Calculated properties

formula & symmetry & case & functional & result & experimental value \\
\hline
Tl3AsSe3 & P213 & temperature: 300 & Boltzmann equation in r2SCAN+rVV10 & mean lattice thermal conductivity at 300 K by the Boltzmann equation in r2SCAN 0.31 W/(m K); lattice thermal conductivity in its worst direction at 300 K by the Boltzmann equation in r2SCAN 0.31 W/(m K); ratio of the best direction's lattice thermal conductivity to the worst's at 300 K by the Boltzmann equation in r2SCAN 1.00; mean width of the phonons, as a share of their frequency, at 300 K by the Boltzmann equation in r2SCAN 6.75 %; share of the lattice thermal conductivity that is tunnelling between modes at 300 K by the Boltzmann equation in r2SCAN 47.43 % & Tl3AsSe3 (R3m): thermal conductivity = 0.35 W/(m K) (295 K) \\
Sr2In3GaAs4 & P3m1 & - & Meep, on r2SCAN with the gap of HSE06 & wire-grid extinction ratio at 365 nm 62.2 dB; wire-grid transmittance at 365 nm 58 % & - \\
HfTi2N2 & Immm & - & r2SCAN & bulk modulus 213 GPa & - \\
BiCuTe$_2$ & R3m & - & r2SCAN & volume 30.3 Å³/atom & - \\